First-principles data

According to DFT-PBEsol, AlAs4In2Sb [P3m1] has a crystal density of 5.107 g/cm^3, a ⟨d_NN⟩ of 2.608 Å, a lattice parameter a of 4.493 Å, a unit cell dimension c of 12.61 Å and a mean distance between the antimony site and the 4 closest atoms of 2.608 Å. According to GFN1-xTB (tight binding), Ti2VC3 [Immm] (-0.5% biaxial strain in the (100) plane) has a strain-induced change in total energy of 0.719 meV per atom and an average in-plane normal stress (+ tensile, − compressive) of -2.355 GPa. At the HSE06@PBE level, GaAl3N4 [P3m1] (-1% biaxial strain in the (0001) plane) shows a calculated E_g (direct) of 4.757 eV. When Al0.75Ga0.25N (alloy, wurtzite, P63mc) is measured, the band gap is 5.25 eV (film, 300 K, deep-UV photoluminescence). According to DFT-PBEsol, kesterite-type Cu2Se4SnZn (+2.4% biaxial strain in the (001) plane) has a strain-induced change in total energy of 5.413 meV per atom and an average in-plane normal stress (+ tensile, − compressive) of 1.618 GPa. According to PET-OMat-S (machine-learned potential), KCrP2S7 [C2] has a cell volume per atom of 25.1 Å^3/atom. Measurements on KCrP2S7 (C2) find a volume of 23.16 Å³/atom (diffraction). At the DFT-PBE level, CdMn3Se4 [P3m1] (+1.6% biaxial strain in the (0001) plane) shows a largest on-site spin moment of 4.294 Bohr magnetons, a strain-induced change in total energy of 3.115 meV per atom and an average in-plane normal stress (+ tensile, − compressive) of 1.184 GPa. According to optB88-vdW, FeCo4 [C2/m] has a magnetic moment of 1.76 μB/atom. Experiment gives Fe0.2Co0.8 (alloy) a saturation moment per atom of 1.95 μB. According to rev-vdW-DF2, PbSe3SnZn [P3m1] has a cell volume per atom of 25.0 Å^3/atom.